Calculated properties

compound, space group, case, method, remark, result, experiment
(11-20) NiAs-type IrSn surface, -, film thickness 8.1 Å, PBE, -, workfunction 4.64 eV, -
(101) tetragonal CsMn2P2 surface, I4/mmm, film thickness 7.4 Å, LDA, doubtful: it includes the strain energy of another functional's geometry, surface energy per unit area 1.11 J m⁻², -
orthorhombic Ti2HfCN2, Imm2, -, r2SCAN, -, ΔE_f -1.70 eV per atom, -
3R-molybdenum diselenide, -, "2D form, 1L", MACE-MPA-0+D3(BJ) (machine-learned potential), -, ΔE_f -0.61 eV per atom, -
(010) monoclinic ordered Ge0.5Si0.5O2 surface, Pc, film thickness 21.2 Å, PBEsol, -, ionization potential (IP) 7.89 eV, -
trigonal WTi7N8, P-3m1, "neutral oxygen interstitial (O(i)), 32-atom supercell, elemental reference states", SCAN, doubtful: it includes the strain energy of another functional's geometry, energy of formation 0.94 eV, -
CoCuAl2, P4/mmm, "(110) surface, 6.1 Å film", PBEsol, -, workfunction 4.78 eV, -
(11-20) trigonal CdHgZn2S4 surface, P3m1, film thickness 8.0 Å, PET-OMat-S (machine-learned potential), -, surface energy per unit area 0.23 J m⁻², -
(001) monoclinic Pt2Ni3 surface, C2/m, film thickness 12.4 Å, PBEsol, -, calculated energy gap 0.00 eV, -
trigonal Al4TeSeS2, P3m1, "silicon substituting for aluminum (Si(Al)) (site 3 of 4), 1/16 substitution", PBE+D3(BJ), doubtful, net spin magnetization integrated over the cell 0.123 μ_B; maximum atom-resolved spin moment 0.015 μ_B, -
(001) B27 titanium monosilicide surface, -, film thickness 7.4 Å, r2SCAN, doubtful: it includes the strain energy of another functional's geometry, surface energy per unit area 2.58 J m⁻², -
triclinic Na3AgGe2S6, P1, -, r²SCAN0, doubtful: it includes the strain energy of another functional's geometry, "energy of mixing ΔE_mix (reference states: Ag2GeS3 and Na2GeS3, both in space group Cmc21) 8.805 meV/atom", -
rhombohedral Li2SbAsO6, R3, -, PBEsol, -, electron band mass 0.46 m₀, -
rock-salt InN, Fm-3m, "(001) surface, 7.1 Å film", PBE, -, workfunction 4.32 eV, -
tetragonal ordered CsBr0.5I0.5, P4/mmm, -, MACE-MPA-0 (machine-learned potential), -, incompressibility 11 GPa, -
trigonal MgZn2O3, P3m1, "nitrogen substituting for oxygen (N(O)) (site 3 of 6), doped with 16.7% nitrogen", r2SCAN, -, net spin magnetization integrated over the cell 1 μ_B; maximum atom-resolved spin moment 0.737 μ_B, -
tetragonal HfNbZrTiO8, I-4, -, PBE, doubtful: the cell and its end members may not have kept one structure, "energy of mixing ΔE_mix (reference states: Hf2ZrTiO8 and Nb2ZrTiO8, both in space group I-42m) -3.119 meV/atom", -
Rb3CuO2, P21/c, "Ba substituting for Rb (site 2 of 3), 1 in 12", PBE, doubtful: it includes the strain energy of another functional's geometry, substitution energy -0.47 eV, -
PtCu, -, "(11-20) film, about 10 Å thick ({110} on the underlying cubic axes), with Co for the outermost Cu", RPBE, -, workfunction 4.48 eV, -
orthorhombic Hf2SiGeO8, Immm, -, HSE06@PBE, -, calculated energy gap 3.41 eV, -
(10-10) wurtzite magnesium telluride surface, -, film thickness 16.0 Å, WC, -, electron affinity χ 3.49 eV, -
rhombohedral RbAgC2N2, R-3, -, PET-OMat-S (machine-learned potential), -, ΔE_f -0.10 eV per atom, -
(0001) β-silicon nitride surface, -, film thickness 4.4 Å, PBE0@PBE, -, calculated minimum direct band gap 3.443 eV, "bulk Si3N4 (Fd-3m): band gap = 4.85 eV (powder, soft X-ray emission and absorption)"
KTlBr2, P-3m1, "(11-20) surface, 4.5 Å film", PBEsol, -, ionization potential (IP) 5.59 eV, -
trigonal MgSn2SSe2, P-3m1, "neutral tin on the sulfur site (Sn(S)), 24-atom supercell, elemental reference states", r2SCAN, -, energy of formation 2.29 eV, -
(10-10) rhombohedral ordered Hf0.5Zr0.5C surface, R-3m, film thickness 4.7 Å, PBE, doubtful: it includes the strain energy of another functional's geometry, surface energy per unit area 3.98 J m⁻², -
ε-tantalum mononitride, P-62m, -, LDA, -, cell volume per atom 11.0 A^3/atom, volume = 11.34 Å³/atom (diffraction)
half-Heusler MgCuSn, -, "neutral vacant tin site (Va(Sn)), 24-atom supercell, elemental reference states", PBEsol, -, energy of formation 2.38 eV, -
monoclinic VSnS4, C2/m, -, PBE+D3(BJ), -, cell volume per atom 19.5 A^3/atom, -
trigonal Ti3Ir3GeSi2, P3, "neutral vacant silicon site (Va(Si)) (next to 6 Ir and 3 Ti), 27 atoms/cell", PBEsol, -, average outward breathing displacement of the defect's nearest neighbours -0.170 Å; largest displacement of a host atom 0.267 Å, -
(001) beta-zinc diphosphide surface, P2_1/c, film thickness 11.2 Å, PBE, -, average nearest-neighbor distance 2.225 Å; height difference between the highest and lowest nuclei in the film 9.926 Å; shortest nearest-neighbor distance 2.081 Å, -
rhombohedral LiGaTe2 (lithium gallium telluride), R3m, -, PBEsol, -, lattice constant a 4.340 Å; unit-cell edge length c 21.42 Å, -